Calculated properties

Within GW (G₀W₀@r2SCAN), W$_2$RuSe$_4$ (100) (P-1, triclinic) (13.1 Å thin film) is found to have a calculated E$_g$ of 1.45 eV.

A sheet of ZrSe2 (P63mc) (1 layer) was studied in HSE12, where its calculated E$_g$ equals 1.45 eV. Experiment gives ZrSe2 (P-3m1) a band gap of 1.1 eV (film, doped, 1 layer, 300 K, ARPES).